Computed values

Within PBEsol, intermetallic Mg<sub>5</sub>Cu in P-62m, #189 is found to have a V/N of 19.5 Å³ per atom. Within r2SCAN+rVV10, In3Ga3SSe5 in Cm is found to have a V/N of 26.6 Å³ per atom. Sc<sub>3</sub>AlTe<sub>6</sub> (scandium aluminum telluride) in R-3, #148 was studied in SevenNet-l3i5 (machine-learned potential), where its V/N equals 29.2 Å³ per atom. Within rVV10, BaV<sub>2</sub>F<sub>12</sub> (barium vanadium fluoride) in P1, #1 is found to have a V/N of 14.5 Å³ per atom. Pd<sub>2</sub>TeSeO<sub>6</sub> in Cm, #8 was studied in rVV10, where its V/N equals 15.1 Å³ per atom. Within r2SCAN, AgCuGeSe<sub>3</sub> in Cc, #9 is found to have a V/N of 23.5 Å³ per atom. Y<sub>3</sub>Sc<sub>3</sub>AsS<sub>5</sub> in Cm, #8 was studied in HISS, where its V/N equals 19.7 Å³ per atom. Within HSE06+D3, InGaTe<sub>5</sub> (indium gallium telluride) in Cmc2<sub>1</sub>, #36 is found to have a V/N of 34.1 Å³ per atom. Within PBEsol, Sc<sub>5</sub>SiSe<sub>3</sub>S in Cm, #8 is found to have a V/N of 19.2 Å³ per atom. Within EAM (force field), Ni4Au in C2/m is found to have a V/N of 12.2 Å³ per atom. AgIn<sub>5</sub>Sb (silver indium antimonide) in I4mm, #107 was studied in PBEsol, where its V/N equals 24.2 Å³ per atom. Within PBEsol, In6AlGaSb8 in Amm2 is found to have a V/N of 33.1 Å³ per atom. Li4Ba4BiSb3 in I4mm was studied in HSE06, where its V/N equals 31.3 Å³ per atom. Within PBEsol, SrAu3 in R-3m is found to have a V/N of 23.4 Å³ per atom. beta-Cu2V2O7 in C2/c was studied in r2SCAN (remark: not the ground state), where its V/N equals 13.3 Å³ per atom. Experiment gives it a volume of 13.30 Å³/atom (diffraction). NaO (sodium oxide) in Cmce, #64 was studied in r2SCAN, where its V/N equals 12.7 Å³ per atom. Experimentally, NaO (P-62m) has a volume of 12.40 Å³/atom (diffraction). Mg<sub>3</sub>ZnN (magnesium zinc nitride) in Pm-3m, #221 was studied in LDA, where its V/N equals 14.7 Å³ per atom. Within SevenNet-0 (machine-learned potential), CsRu<sub>2</sub>AsP in Cmcm, #63 is found to have a V/N of 24.1 Å³ per atom. CdHg3S2TeSe in Amm2 was studied in HSE06, where its V/N equals 29.0 Å³ per atom. Within MACE-MPA-0 (machine-learned potential), ordered Mg<sub>0.25</sub>Hg<sub>0.25</sub>Zn<sub>0.25</sub>Cd<sub>0.25</sub>S in Pm, #6 is found to have a V/N of 24.1 Å³ per atom. Within r2SCAN+D3(BJ)-ATM, intermetallic AgCu<sub>4</sub> in C2/m, #12 is found to have a V/N of 12.5 Å³ per atom. Within rVV10, NiI<sub>3</sub> (nickel iodide) in R-3, #148 is found to have a V/N of 31.7 Å³ per atom. Within PET-OMat-S (machine-learned potential), NiPd2Cd4 in I4/mmm is found to have a V/N of 17.6 Å³ per atom. Ga2BN3 in Imm2 was studied in PBEsol, where its V/N equals 9.3 Å³ per atom. YbPt3 in Pm-3m was studied in HSE06, where its V/N equals 17.0 Å³ per atom. When YbPt3 (Pm-3m) is measured, the volume is 16.39 Å³/atom (diffraction). Within PBEsol, K<sub>2</sub>UO<sub>4</sub> (potassium uranium oxide) in I4/mmm, #139 is found to have a V/N of 17.5 Å³ per atom. When K2UO4 (I4/mmm) is measured, the volume is 17.62 Å³/atom (diffraction). Within r2SCAN, intermetallic ZrTiPd in I4mm, #107 is found to have a V/N of 18.0 Å³ per atom. Within r2SCAN, CaLaPd4Ge2 in P-6m2 is found to have a V/N of 20.1 Å³ per atom. Within r2SCAN, NaAuCo<sub>2</sub>O<sub>4</sub> (sodium gold cobalt oxide) in C2/m, #12 is found to have a V/N of 10.9 Å³ per atom. Within LDA, Mg2Cd2Zn2Se5S in C2 is found to have a V/N of 24.5 Å³ per atom. Co<sub>2</sub>AlSiGe<sub>2</sub> in P-4m2, #115 was studied in vdW-DF3-opt2, where its V/N equals 14.1 Å³ per atom. ScAgHfSe<sub>4</sub> (scandium silver hafnium selenide) in Imma, #74 was studied in PET-MAD-S 1.6 (machine-learned potential), where its V/N equals 25.0 Å³ per atom.